| Compound | Space group | Case | Functional | Remark | Volume [Å³ per atom] | expt. |
|---|---|---|---|---|---|---|
| orthorhombic MnCoTe2 | Pmma | -1% biaxial strain in the (001) plane | GGA-PBEsol | - | 17.5 | - |
| D019 Ti3Sn | - | - | PET-OMAD-S (machine-learned potential) | - | 17.3 | - |
| tetragonal PbSiS4 | I-4 | at 3 GPa | PET-OMAD-S (machine-learned potential) | - | 22.0 | - |
| defect chalcopyrite CdAl2S4 | I-4 | - | GGA-PBEsol | - | 22.1 | volume = 22.82 Å³/atom (diffraction) |
| tetragonal PtCu | P4mm | -1.5% uniaxial strain along [100] | LDA | - | 12.9 | - |
| tetragonal ordered W0.5Mo0.5O3 | P4/n | -1% uniaxial strain along [100] | PET-OMat-S (machine-learned potential) | - | 14.0 | - |
| cubic ordered BaZr0.5Ti0.5O3 | Fm-3m | +4.5% biaxial strain in the (001) plane | rigid-ion Morse (force field) | - | 14.5 | - |
| monoclinic ordered AlTa0.5Nb0.5O4 | Cm | -3% uniaxial strain along [010] | SevenNet-l3i5 (machine-learned potential) | - | 12.0 | - |
| rhombohedral Li2Co3F8 | R-3m | at 2 GPa | rev-vdW-DF2 | - | 11.0 | - |
| Cu2AuCl3 | P-3m1 | - | GGA-PBEsol | - | 17.1 | - |
| rocksalt SnSb | - | - | SCAN | - | 28.5 | volume = 28.79 Å³/atom (diffraction) |
| Ga7As3PSb3 | P1 | - | GGA-PBE | - | 25.8 | - |
| trigonal TaVN2 | P3m1 | at 1.5 GPa | CHGNet 0.3.0 (machine-learned potential) | - | 11.9 | - |
| cubic CTiO4 | F-43m | - | MACE-MPA-0 (machine-learned potential) | - | 16.5 | - |
| MgHgF3 | Pm-3m | - | GGA-PBEsol | - | 12.8 | - |
| WO3 | Pm-3m | - | PET-OMat-S (machine-learned potential) | - | 14.3 | WO3 (P21/c): volume = 13.22 Å³/atom (diffraction) |
| trigonal ordered W0.5Mo0.5N | P-3m1 | - | r²SCAN | doubtful: the cells may differ in a second way, such as a distortion that only some of them made, so their differences needn't come from the stated change | 10.0 | - |
| monoclinic Pt3Ge | C2/m | at 3 GPa | GGA-PBE | - | 15.5 | - |
| orthorhombic ordered Sn0.4Ge0.2Si0.4 | Imm2 | -1.2% uniaxial strain along [100] | GGA-PBEsol | - | 25.8 | - |
| orthorhombic HfMoN2 | Pnnm | - | PET-OMAD-S (machine-learned potential) | - | 10.8 | - |
| trigonal HfSi7C8 | P3m1 | - | GFN1-xTB (tight binding) | - | 11.9 | - |
| hexagonal TiMoTe4 | P-6m2 | - | rVV10 | - | 27.5 | - |
| cubic V6FeNi | Pm-3 | - | GGA-PBE | - | 12.6 | - |
| tetragonal VNbO4 | I-4m2 | +0.5% biaxial strain in the (001) plane | MACE-MPA-0 (machine-learned potential) | - | 12.9 | - |